First-principles data

PET-OMat-S (machine-learned potential) gives Fe3PdNi6 in P2_1/m a volume of 12 Å³ per atom.
DFT (PBEsol) gives V2MoPd in P4/mmm a volume of 14 Å³ per atom.
HSE06 hybrid DFT predicts that Rb2CaBr4 in C2/m has a volume of 37 Å³ per atom.
PBEsol+U predicts that NdNiSb2 in P4/nmm has a volume of 24 Å³ per atom.
Experimentally, YCuS2 (Pnma) has a volume of 21.06 Å³/atom (diffraction). SevenNet-l3i5+D3(BJ) (machine-learned potential) predicts that YCuS2 in P3m1 has a volume of 20 Å³ per atom.
AM05 gives BaPdSe2 in Cmcm a volume of 28 Å³ per atom.
DFT (PBEsol) predicts that Sc6Fe3Zn3B2C in C2/m has a volume of 15 Å³ per atom.
SevenNet-0 (machine-learned potential) gives CoTi2Se4 in C2/m a volume of 18 Å³ per atom.
SevenNet-l3i5 (machine-learned potential) predicts that Ba2Zn6In in P-3m1 has a volume of 24 Å³ per atom.
r2SCAN meta-GGA predicts that PdAu in Pmma has a volume of 16 Å³ per atom.
r2SCAN meta-GGA predicts that In4AlAsSb4 in I-4m2 has a volume of 33 Å³ per atom.
DFT (PBEsol) predicts that Ca2RhIn3 in P63/mmc has a volume of 23 Å³ per atom.
r2SCAN meta-GGA predicts that Mg4RhCu in I422 has a volume of 18 Å³ per atom.
r2SCAN+D3(BJ) predicts that TeP2O6ClF in P3 has a volume of 16 Å³ per atom.
DFT (PBEsol) gives MgSc4PdCu2 in R-3m a volume of 18 Å³ per atom.
DFT (PBEsol) gives Pt3S2O2 in P4_232 a volume of 16 Å³ per atom.
DFT (PBEsol) predicts that PtNi2Cu3 in Cm has a volume of 12 Å³ per atom.
r2SCAN+D4 gives InAl2NP2 in Imm2 a volume of 18 Å³ per atom.
DFT (PBEsol) predicts that Pd8AuSn2 in Immm has a volume of 16 Å³ per atom.
r2SCAN meta-GGA gives Cd5ZnTe6 in P31m a volume of 34 Å³ per atom.
r2SCAN meta-GGA predicts that FeRh4ZnSn2 in P4/mmm has a volume of 15 Å³ per atom.
HSE06 hybrid DFT gives Ca6SnSiO2 in Pmma a volume of 22 Å³ per atom.
PET-OMat-S+D3(BJ) (machine-learned potential) gives GeSbTe3 in R-3 a volume of 31 Å³ per atom.
DFT (PBEsol) gives K2PbSeTe in P2_1/m a volume of 40 Å³ per atom.